V8O (space group P4_2/mnm), temperature: 300, mass of: O, mass: 200.0 by Boltzmann equation in r²SCAN, with O's mass set to 200 (remark: without scattering by electrons; metallic, and in good metals electrons carry most of the heat; the lattice part leaves out scattering by electrons, so may be too high) => r2SCAN lattice thermal conductivity κ_lat in the b direction at 300 K from the Boltzmann transport equation with one element's mass altered 12.66 W/m·K, c-axis lattice thermal conductivity at 300 K from the Boltzmann transport equation in r2SCAN with the atomic mass of one element altered 24.33 W/m·K
Mo2ZnO7 (space group P2_1) by HSE06 with independent particles, at long wavelengths => long-wavelength birefringence in the independent-particle approximation with HSE06 bands 0.100, zero-frequency refractive index n(0) from HSE06 bands in the IPA 1.84
Sc2Co2Al (space group Immm), (013) surface by DFT-r2SCAN => work function 3.60 eV
double perovskite WCa3O6 by r²SCAN+rVV10 => volume 12.7 Å^3/atom; vs experimental value: volume = 12.91 Å³/atom (diffraction)
K2NiF4-type FeSr2O4 by DFT-r2SCAN (remark: the magnetic order is undecided) => largest local moment 3.14 Bohr magnetons, magnetisation μ0M 0.49 T, absolute spin polarisation at the Fermi level 35 %, energy advantage of parallel spin alignment over the best alternative arrangement 1 meV per magnetic atom; vs experimental value: ordered moment = 3.5 μB (for Fe, the largest in a cycloid that falls to 1.9 μB, at 1.8 K, by neutron diffraction, on a powder)
ScHo3O6 (space group R-3) by DFT-r2SCAN => B0 164 GPa
BaYCuSe3 (space group Cmcm), bands: hse06, direction: fastest, kelvin: 300, field: 100, length: 50, mass: 0.44 by ensemble Monte Carlo (on r²SCAN's valleys corrected by HSE06, with an input set by hand) (remark: with an input chosen by hand) => maximum electron drift velocity 0.75 10⁷ cm/s, field required for 90% of maximum electron velocity 150 kV/cm, electron peak-velocity field 190 kV/cm, (v_peak − vd(2E_peak))/v_peak for electrons 27 %, electron drift velocity at 100 kV/cm 0.46 10⁷ cm/s, average energy per electron in an electric field of 100 kV/cm 0.066 eV
FeCd2SbO6 (space group P2_1/c) by DFT-r2SCAN => largest local moment 3.93 Bohr magnetons, magnetisation μ0M 0.00 T, energy advantage of parallel spin alignment over the best alternative arrangement -32 meV per magnetic atom
VMnLiF6 (space group P4_2nm) by DFT-HSE06 => computed band gap 3.69 eV
CuNbO3 (space group C2/m) by DFT-HSE06 => high-frequency relative permittivity 4.58, lowest zone-center optical phonon frequency 42 cm^-1, highest Γ-point phonon frequency including LO–TO splitting 959 cm^-1
ZrCaGeO5 (space group P-1) by an independent-particle absorption spectrum (r²SCAN, shifted to HSE06's gap) => computed absorption onset relative to the band gap 0.22 eV, birefringence at 589 nm 0.083, n at 589 nm 1.88
Ag2Rb3F6 (space group C2/c) by r²SCAN with the gap of HSE06, with independent particles => film extinction coefficient at 365 nm 0.01, Re(ñ) of the film at 365 nm 1.61
Be3ZnSe4 (space group P-43m) by DFT-r2SCAN => lattice thermal conductivity along the most conductive direction at 300 K (BTE, r2SCAN) 28.06 W/m·K
stannite-type ZnCu2SiS4 by DFT-HSE06 => computed band gap 2.53 eV; vs experimental value: ZnCu2SiS4 (wurtz-stannite, Pmn21): band gap = 2.97 eV (300 K, indirect)
TiGeO3 (space group R-3) by Boltzmann equation in r²SCAN+rVV10 => off-diagonal fraction κOD/κL at 300 K (BTE, r2SCAN) 3.33 %, r2SCAN BTE mode-averaged phonon linewidth normalized by frequency at 300 K 3.27 %, directionally averaged lattice thermal conductivity κL at 300 K from the r2SCAN phonon BTE 11.86 W/m·K
Cu2CdIn2Se5 (space group Cm), (100) surface by DFT-r2SCAN => γ_surf 0.46 J/m2
Sn2CuCoSc2 (space group Pmc2_1) by DFT-PBEsol => volume 17.8 Å^3/atom
Ni21Ge2B6 (space group Fm-3m), (1 1 1) face by DFT-r2SCAN => work function 4.92 eV
NiZnSi2O6 (space group C2/c) by DFT-HSE06 => HSE06 Raman shift of the most intense line above 50 cm⁻¹ 317 cm^-1, absolute Raman efficiency of the dominant line above 50 cm⁻¹ at the HSE06 level 22.3 10⁻⁹ per cm and steradian, total Raman scattering efficiency above 50 cm⁻¹ (HSE06, LO modes excluded) 89.5 10⁻⁹ per cm and steradian, fraction of the total integrated Raman intensity in the strongest peak (HSE06) 25 %, highest zone-centre vibrational wavenumber from HSE06, excluding the LO shift 1081 cm^-1
α-FeNaO2 (space group R-3m) by HSE06, on the structure from r²SCAN+U, of the electrons alone, at long wavelengths => n_HSE06 2.023, Δn (HSE06) 0.392
ordered Ge0.125Si0.875 (space group R3m) by DFT-HSE06 => computed band gap 1.07 eV
SnTiO4 (space group P-42_1m), temperature: 900, bands: hse06, carriers: holes, doping: 19 by AMSET without the carriers' screening of phonons (r²SCAN's bands fitted to HSE06's, with spin-orbit coupling) => AMSET-predicted Seebeck coefficient α at nh = 10¹⁹ cm⁻³ and T = 900 K 464 uV/K, AMSET power factor S²σ at optimal hole doping at 900 K 1.8 μW/(cm K²), maximum p-type power factor along the best axis at 900 K from AMSET 2.4 μW/(cm K²), ratio of the maximum p-type power factor along the best axis to the worst-axis power factor at the same carrier concentration (AMSET, 900 K) 4.0, peak p-type ZT at 900 K with an assumed lattice thermal conductivity 0.14
Pd7AuAs2 (space group I4/mmm) by linear response in PBEsol => λe-ph 0.29
AlY3C (space group Pm-3m) by r²SCAN, at 300 K with vibrations => vibrationally corrected r²SCAN volume at 300 K 23.54 Å^3/atom
La4P3Br (space group R-3m) by DFT-r2SCAN => volume 28.3 Å^3/atom
CdPd3Zr2 (space group P4/mmm) by DFT-r2SCAN => volume 18.2 Å^3/atom
CuGd3O6 (space group Cmmm) by r²SCAN+U (remark: the magnetic order is undecided) => largest local moment 6.86 Bohr magnetons, magnetisation μ0M 0.57 T, energy advantage of parallel spin alignment over the best alternative arrangement -3 meV per magnetic atom
CsTiVF6 (space group Imma) by r²SCAN+U, with HSE06's ε∞ => highest Γ-point phonon frequency including LO–TO splitting 613 cm^-1
BaGd2O4 (space group Pnma) by Boltzmann equation in the hybrid HSE06 (remark: without scattering by spins) => HSE06 Boltzmann-transport lattice thermal conductivity anisotropy (highest/lowest direction) at 300 K 2.53, smallest principal value of the lattice thermal conductivity tensor at 300 K (HSE06) 2.56 W/m·K, HSE06-BTE ⟨κl⟩ at 300 K 4.00 W/m·K
W2TiO8 (space group C2/c) by DFT-r2SCAN => volume 11.8 Å^3/atom
CrRa5N5 (space group C2/m) by r²SCAN+rVV10 => shear modulus 17 GPa, Young's modulus 43 GPa
GaCuAg2O4 (space group P2/m) by r²SCAN+U => shear modulus 45 GPa, Young's modulus 124 GPa